{"compound": "YBiO2I2", "system": "sheet", "method": "WC", "remark": "doubtful", "electron affinity [eV]": 4.30}
{"compound": "(11-20) rhombohedral Ge5S2Se2Te surface", "space_group": "R3m", "system": "5.9 Å film", "method": "DFT (LDA)", "electron affinity [eV]": 4.32}
{"compound": "(100) monoclinic KMnF3 surface", "space_group": "P21/m", "system": "8.8 Å film", "method": "DFT-r2SCAN", "remark": "not the ground state", "electron affinity [eV]": 2.10}
{"compound": "Ni4ZnO5", "system": "film, in (001) orientation,, about 7 Å thick ({110} on the underlying cubic axes), with Fe for the outermost Ni", "method": "DFT-HSE06", "remark": "doubtful", "electron affinity [eV]": 3.36}
{"compound": "(110) tetragonal MgC2 surface", "space_group": "P42/mnm", "system": "11.1 Å film", "method": "r²SCAN+rVV10", "electron affinity [eV]": 3.80}
{"compound": "(11-20) rhombohedral Ba2AuO2I surface", "space_group": "R-3m", "system": "4.3 Å film", "method": "sX-LDA", "electron affinity [eV]": 1.48}
{"compound": "K2CaSn2S4", "space_group": "C2/m", "system": "(100) surface, 6.5 Å film", "method": "DFT-r2SCAN", "electron affinity [eV]": 2.28}
{"compound": "(11-20) rhombohedral AgAlSe2 surface", "space_group": "R-3m", "system": "5.6 Å film", "method": "DFT-PBEsol", "electron affinity [eV]": 4.46}
{"compound": "(100) orthorhombic AgPS surface", "space_group": "Pnma", "system": "17.7 Å film", "method": "DFT-HSE06", "electron affinity [eV]": 4.20}
{"compound": "(010) orthorhombic K2AuAgO4 surface", "space_group": "Amm2", "system": "6.4 Å film", "method": "r²SCAN+D3(BJ)-ATM", "electron affinity [eV]": 3.80}
{"compound": "(11-20) trigonal BeZnTe2 surface", "space_group": "P3m1", "system": "8.2 Å film", "method": "DFT-HSE06", "electron affinity [eV]": 2.95}
{"compound": "ceria (CeO2)", "system": "(111)-oriented surface, 15.6 Å film", "method": "DFT-HSE06", "electron affinity [eV]": 3.68, "measured": "CeO2 (Fm-3m): electron affinity = 4 eV (from conduction band minimum versus vacuum)"}
{"compound": "(001) monoclinic TaO2 surface", "space_group": "P21/c", "system": "10.1 Å film", "method": "r²SCAN+rVV10", "electron affinity [eV]": 3.74}
{"compound": "(100) tetragonal K2HgSnSe4 surface", "space_group": "I-42m", "system": "12.0 Å film", "method": "DFT (LDA)", "electron affinity [eV]": 4.07}
{"compound": "plumboselite (Pb3SeO5)", "system": "nanosheet, 1 layer", "method": "HLE16", "electron affinity [eV]": 2.67}
{"compound": "(110) monoclinic Li3SbO4 surface", "space_group": "P2/c", "system": "7.6 Å film", "method": "DFT-r2SCAN", "electron affinity [eV]": 2.76}
{"compound": "(11-20) rhombohedral MgHgS2 surface", "space_group": "R-3m", "system": "5.9 Å film", "method": "WC", "electron affinity [eV]": 3.46}
{"compound": "rhombohedral Sn3TeSe8", "space_group": "R-3m", "system": "nanosheet, 2 layers", "method": "PBEsol+D3", "electron affinity [eV]": 5.27}
{"compound": "(11-20) rhombohedral Cs4HgP2 surface", "space_group": "R-3m", "system": "9.2 Å film", "method": "vdW-DF3-opt2", "electron affinity [eV]": 2.49}
{"compound": "BaCuBSe3", "space_group": "C2/m", "system": "(100) surface, 15.4 Å film", "method": "DFT-HSE06", "remark": "doubtful: the cells may differ in a second way, such as a distortion that only some of them made, so their differences needn't come from the stated change", "electron affinity [eV]": 3.10}
{"compound": "(100) tetragonal RaAgPoF surface", "space_group": "P4/nmm", "system": "4.7 Å film", "method": "DFT-HSE06", "electron affinity [eV]": 2.75}
{"compound": "hexagonal MoTe2", "space_group": "P-6m2", "system": "nanosheet, 1 layer", "method": "EV93", "electron affinity [eV]": 3.36, "measured": "MoTe2 (P63/mmc): electron affinity = 4.14 eV (film, 5.6 nm, UPS valence edge combined with the Tauc gap)"}
{"compound": "(100) tetragonal FeCoHfSi2 surface", "space_group": "I-4m2", "system": "3.8 Å film", "method": "HISS", "remark": "doubtful", "electron affinity [eV]": 4.32}
{"compound": "AlSb", "space_group": "P42/mnm", "system": "(100) surface, 11.2 Å film", "method": "PBEsol+D3(BJ)", "electron affinity [eV]": 4.50, "measured": "AlSb (zincblende, F-43m): electron affinity = 3.64 eV (300 K)"}
{"compound": "K2CdSbH", "space_group": "P21/m", "system": "(100) surface, 14.1 Å film", "method": "AM05", "electron affinity [eV]": 0.42}
{"compound": "(110) monoclinic Sr2V2O7 surface", "space_group": "C2/m", "system": "11.8 Å film", "method": "HISS+SOC", "electron affinity [eV]": 1.92}
{"compound": "CoAsO4", "space_group": "Imma", "system": "(110) surface, 10.0 Å film", "method": "DFT-HSE06", "electron affinity [eV]": 4.23}
{"compound": "(11-20) rhombohedral CsLaSTe surface", "space_group": "R3m", "system": "4.5 Å film", "method": "DFT-r2SCAN", "electron affinity [eV]": 1.89}
{"compound": "(100) tetragonal SrBe2PAs surface", "space_group": "I4mm", "system": "3.7 Å film", "method": "HSE03", "remark": "doubtful: the cells may differ in a second way, such as a distortion that only some of them made, so their differences needn't come from the stated change", "electron affinity [eV]": 2.93}
{"compound": "NaGaSi", "space_group": "P63/mmc", "system": "(11-20) surface, 6.1 Å film", "method": "HISS", "electron affinity [eV]": 4.25}
{"compound": "(001) beta-CsBiS2 surface", "system": "7.2 Å film", "method": "DFT-HSE06", "electron affinity [eV]": 2.12}
{"compound": "(001) triclinic CuZn2P2O8 surface", "space_group": "P-1", "system": "6.1 Å film", "method": "vdW-DF-C09", "electron affinity [eV]": 6.63}